{"compound": "zinc-blende magnesium sulphide", "method": "r²SCAN+rVV10", "bulk modulus B [GPa]": 61, "lab value": "MgS (Fm-3m): bulk modulus = 78.9 GPa (powder, high-pressure equation of state)"}
{"compound": "TaW7", "space_group": "Im-3m", "method": "BEEF-vdW", "cell volume per atom [Å³/atom]": 16.4}
{"compound": "Nd2ThSi4", "space_group": "Immm", "method": "DFT (r2SCAN)", "remark": "4f moments left out", "net spin moment [μB per atom]": 0.00}
{"compound": "LuInO3", "space_group": "Ibca", "method": "a search for surface states (r²SCAN)", "calculated surface electronic gap from a semilocal exchange-correlation functional [eV]": 2.19}
{"compound": "HfMoSi", "space_group": "Pnma", "method": "r²SCAN+rVV10", "theoretical density [g/cm³]": 10.25, "energy above the lowest-energy combination of other phases [meV/atom]": -62, "cohesive energy [eV atom⁻¹]": 6.59, "electronic DOS g(E_F) [per eV per atom]": 0.39}
{"compound": "calcite-type gallium borate", "space_group": "R-3c", "system": "neutral missing O atom, at the O-rich extreme", "method": "DFT (r2SCAN)", "defect formation enthalpy ΔH_f [eV]": 6.39}
{"compound": "BaCu2O2", "space_group": "I41/amd", "method": "HSE06 with spin-orbit coupling where it matters, over all directions", "effective mass of electrons [m₀]": 0.38}
{"compound": "Ag32Sn7ReSe32", "space_group": "Cm", "method": "r²SCAN+rVV10", "theoretical density [g/cm³]": 6.70, "energy above the lowest-energy combination of other phases [meV/atom]": 62, "cohesive energy [eV atom⁻¹]": 3.23, "electronic DOS g(E_F) [per eV per atom]": 0.07}
{"compound": "Zr4Cu2In5", "space_group": "C2/m", "system": "(311) surface plane", "method": "DFT (r2SCAN)", "work function φ [eV]": 4.07}
{"compound": "Zn4Si2O7(OH)2·H2O", "space_group": "Imm2", "method": "DFT (r2SCAN)", "theoretical density [g/cm³]": 3.48, "energy above the lowest-energy combination of other phases [meV/atom]": 14, "cohesive energy [eV atom⁻¹]": 4.53, "lab value": "density = 3.5 g/cm³ (hemimorphite, specific gravity of mineral)"}
{"compound": "AuO", "space_group": "C2/m", "system": "(100) surface plane", "method": "r²SCAN+rVV10", "surface energy σ [J/m^2]": 0.32}
{"compound": "Pr2NbSbO8", "space_group": "I-4m2", "method": "DFT (r2SCAN)", "theoretical density [g/cm³]": 5.33, "energy above the lowest-energy combination of other phases [meV/atom]": 115}
{"compound": "Hf3SnO8", "space_group": "P1", "method": "DFT (r2SCAN)", "theoretical density [g/cm³]": 9.29, "energy above the lowest-energy combination of other phases [meV/atom]": 34, "cohesive energy [eV atom⁻¹]": 7.04}
{"compound": "O-Ti2NbAl", "method": "DFT (r2SCAN)", "energy cost of the most favourable interchange of two atoms of different species [eV]": 0.21}
{"compound": "Mn2Ir", "space_group": "Cmmm", "system": "(131) surface plane", "method": "DFT (r2SCAN)", "surface energy σ [J/m^2]": 2.09}
{"compound": "K6Pb2O5", "space_group": "P-1", "method": "DFT (r2SCAN)", "cell volume per atom [Å³/atom]": 22.7}
{"compound": "GdSiBr", "space_group": "P-3m1", "system": "(0001) surface plane", "method": "r²SCAN+rVV10", "surface energy σ [J/m^2]": 0.12}
{"compound": "corundum-type Mg4Ta2O9", "method": "DFT (r2SCAN)", "formation energy from the elements [eV atom⁻¹]": -3.10}
{"compound": "InGaTe3", "space_group": "Cc", "method": "r²SCAN+rVV10", "theoretical density [g/cm³]": 5.62, "energy above the lowest-energy combination of other phases [meV/atom]": 3, "cohesive energy [eV atom⁻¹]": 3.04}
{"compound": "Ca3MgSn2O8", "space_group": "C2/c", "system": "(110) surface plane", "method": "DFT (r2SCAN)", "surface energy σ [J/m^2]": 1.19}
{"compound": "L12 lanthanum tristannide", "system": "(111) surface plane", "method": "DFT (r2SCAN)", "remark": "on (111), O next to La, H to La and Sn", "dissociation barrier of adsorbed H2O (r2SCAN) [eV]": 0.95, "dissociative adsorption barrier of gas-phase H2O (r2SCAN) [eV]": 0.27, "r2SCAN transition-state energy for H2O dissociation [eV]": 0.265}
{"compound": "YPt2Sn", "space_group": "P63/mmc", "system": "(10-11) surface", "method": "DFT (r2SCAN)", "surface energy σ [J/m^2]": 1.41}
{"compound": "Hf3TaRu4", "space_group": "P4/mmm", "system": "(111) surface plane", "method": "DFT (r2SCAN)", "work function φ [eV]": 3.99}
{"compound": "ThIr3Si2", "space_group": "P6/mmm", "system": "(11-21) surface", "method": "r²SCAN+rVV10", "work function φ [eV]": 4.41}
{"compound": "Fe5SiB2", "space_group": "I4/mcm", "system": "(105) surface plane", "method": "DFT (r2SCAN)", "surface energy σ [J/m^2]": 2.51}
{"compound": "XA-type Fe2CoSi", "method": "DFT (r2SCAN)", "formation energy from the elements [eV atom⁻¹]": -0.32}
{"compound": "Gd2AgSi3", "space_group": "Imm2", "method": "r²SCAN+rVV10", "Wulff shape elongation": 1.03, "flatness of the minimum-surface-energy crystal shape": 1.15, "mean surface energy of the equilibrium morphology [J/m^2]": 1.343, "energy of formation for a particle 5 nanometres in size [eV atom⁻¹]": -0.449, "sphericity Ψ of the equilibrium particle shape": 0.95}
{"compound": "BaMgBiF", "space_group": "P4/nmm", "method": "r²SCAN+rVV10", "theoretical density [g/cm³]": 6.13, "energy above the lowest-energy combination of other phases [meV/atom]": -22, "cohesive energy [eV atom⁻¹]": 3.98}
{"compound": "LiTlLaTe4", "space_group": "P4/nmm", "method": "r²SCAN+rVV10", "energy cost of the most favourable interchange of two atoms of different species [eV]": -0.12}
{"compound": "Cu2ZnSiTe2Se2", "space_group": "C2", "system": "(101) surface plane", "method": "DFT (r2SCAN)", "remark": "on (101), next to Se and Si", "dissociative adsorption barrier of gas-phase H2 (r2SCAN) [eV]": 0.93, "r2SCAN transition-state energy for H2 dissociation [eV]": 0.93, "final-state energy for H2 dissociation onto adjacent sites (r2SCAN) [eV]": -0.22}
{"compound": "Sr2Ta8O11", "space_group": "I4/mmm", "method": "DFT (r2SCAN)", "calculated band-gap energy [eV]": 0.00}
{"compound": "Co4Ni3", "space_group": "P63/m", "system": "interstitial S", "method": "DFT (r2SCAN)", "binding energy of a single interstitial S atom [eV]": -2.33, "ΔV_rel(S_i) [Å³]": 19.3, "ΔM_tot of the cell on adding one S atom [μ_B]": -0.79}